Simulation summary

1. K4ZnGa12Sb4P6 (I-43m): DFT-HSE06 calculated electronic band gap 1.34 eV
2. Ca3Ti2O7 (calcium titanium oxide) (Pnma): DD-r2SCANH calculated electronic band gap 4.68 eV; vs experiment: Ca3Ti2O7 (Cmc21): band gap = 3.94 eV (single crystal, 300 K, optical absorption)
3. CuCdZnAlTe4 (I-4): an optimally tuned hybrid with spin-orbit coupling calculated electronic band gap 1.90 eV
4. Mg2GeS4 (Imma): DFT-HSE06 calculated electronic band gap 1.23 eV
5. LaAl4Sb5 (P3m1): DFT-r2SCAN calculated electronic band gap 0.00 eV
6. Ga2S3 (digallium trisulfide) (Imm2): evGW0 calculated electronic band gap 3.22 eV; vs experiment: Ga2S3 (Cc): band gap = 3.2 eV
7. CoSbTe (Pca2_1): DFT-HSE06 calculated electronic band gap 0.70 eV
8. MgIn2SnP4 (magnesium indium tin phosphide) (I-42m): DFT-HSE06 calculated electronic band gap 1.81 eV